Calculated properties

Calculations on aluminum(III) oxide (space group Pbca, #61) with DFT-PBEsol yield an average volume per atom of 8.5 Å³ per atom. As measured, Al2O3 (R-3c) has a volume of 8.53 Å³/atom (diffraction). Calculations on Cu₂PtNiAl₄ (space group Pmmm, #47) with optPBE-vdW yield a calculated Eg of 0.00 eV. Calculations on L12 Ni₃Sn (+1% (001) biaxial strain) with WC yield an average volume per atom of 12.6 Å³ per atom. In the lab, unstrained Ni3Sn (Pm-3m) shows a volume of 13.03 Å³/atom (diffraction). Calculations on Mg₂PbH₆ (space group P3̄1m, #162) with DFT-PBEsol yield a θD from the mean sound velocity of 324.2 K.